Calculated properties

When HfNbTi2O8 in Pmmm (+1% biaxial strain in the (001) plane) is calculated with GGA-PBEsol, the calculated band gap is 0.00 eV.

We ran HSE on bismuth(III) sulfide in Pnma (-1% uniaxial strain along [010]) and found that its calculated band gap is 1.81 eV. Experimentally, unstrained Bi2S3 (orthorhombic, Pnma) has a band gap of 1.3 eV.

When ordered Zr0.75Ti0.25Se2 in I-42m is calculated with GGA-PBEsol, the calculated band gap is 0.21 eV.

When C3Si2 in R3m (+1.5% biaxial strain in the (0001) plane) is calculated with GFN1-xTB (tight binding), the calculated band gap is 1.10 eV.

We ran DFT-LDA on perovskite thallium manganese fluoride (+0.75% uniaxial strain along [001]) and found that its calculated band gap is 1.73 eV.

We ran GGA-PBEsol on SnPb4Te5 in C2/m (+0.5% biaxial strain in the (100) plane) and found that its calculated band gap is 0.39 eV. As measured, Pb0.8Sn0.2Te (alloy, Fm-3m) has a band gap of 0.21 eV (300 K, p-type, near-surface region, from extrapolation of capacitance curve, electrolyte capacitance-voltage).

We ran PBE0@PBE on SnCd2Li4GeS8 in Pm and found that its calculated band gap is 3.89 eV.

When In2YLaO6 in P4/mmm is calculated with TPSS, the calculated band gap is 1.78 eV.

We ran LAK on wurtzite silicon carbide (started as wurtzite) and found that its calculated band gap is 3.15 eV. In the lab, it shows a band gap of 3.2 eV (2H).

When ordered Sc0.5In0.5N in Pna21 is calculated with HSE, the calculated band gap is 3.01 eV.

We ran HSE06@PBE on PHF2 in P212121 and found that its calculated band gap is 4.22 eV.

We ran r²SCAN on VTiHfN3 in P3m1 (+1.6% biaxial strain in the (10-10) plane) and found that its calculated band gap is 0.00 eV.

When β-HfNBr in R-3m is calculated with HSE, the calculated band gap is 2.80 eV.

We ran GGA-PBE on GaIn5As6 in Pm (+0.75% biaxial strain in the (010) plane) and found that its calculated band gap is 0.00 eV.

When rock-salt lead telluride in Fm-3m is calculated with MS2, the calculated band gap is 0.73 eV. When it is measured, the band gap is 0.29 eV (bulk).

When ordered Ga0.25Al0.75N in C2/m (+2% biaxial strain in the (001) plane, other dimensions held) is calculated with GGA-PBEsol, the calculated band gap is 2.39 eV. When Ga0.25Al0.75N (alloy, wurtzite, P63mc) is measured, the band gap is 5.25 eV (film, 300 K, deep-UV photoluminescence).